Calculated properties

crystal & symmetry & system & theory & result & observed \\
\hline
fluorite-type Al$_{2}$Cu & - & - & DFT (PBEsol) & bulk modulus 103 GPa & Al2Cu (I4/mcm): bulk modulus = 117 GPa (powder, equation of state fit) \\
InGa$_{2}$Al$_{3}$N$_{6}$ & #8 & under uniaxial strain of +1.5% in the [100] direction & DFT (PBEsol) & volume 11.6 Å³/atom & - \\
KAlTi$_{2}$O$_{6}$ & #38 & - & r2SCAN0 & computed smallest direct gap 5.926 eV & - \\
ordered Sn$_{0.5}$Ge$_{0.5}$O$_{2}$ & #150 & external pressure of 2 GPa & PET-OMAD-S (machine-learned potential) & volume 19.3 Å³/atom & - \\
Sc2BN3 & P63mc & - & DFT-LDA & mean electron effective mass 0.42 m_e & - \\
MnFe$_{2}$Pd$_{3}$ & #123 & - & DFT (PBE) & density 9.456 g/cm³; mean distance to the nearest neighbour 2.689 Å; lattice constant a 2.769 Å; lattice constant c 11.13 Å; mean distance from the Pd site to its 12 nearest neighbours 2.721 Å & - \\
Ti3C2Cr & P63/mmc & - & PET-OMat-S (machine-learned potential) & formation energy -0.50 eV/atom & - \\
MnFe$_{2}$Ni$_{3}$ & #123 & under biaxial strain of +0.8% in the (001) plane & DFT (PBEsol) & density of states within about 0.2 eV of the Fermi level 1.023 states/eV per atom; spin polarisation near the Fermi level 19.48 %; largest spin moment on one atom 2.397 μB & - \\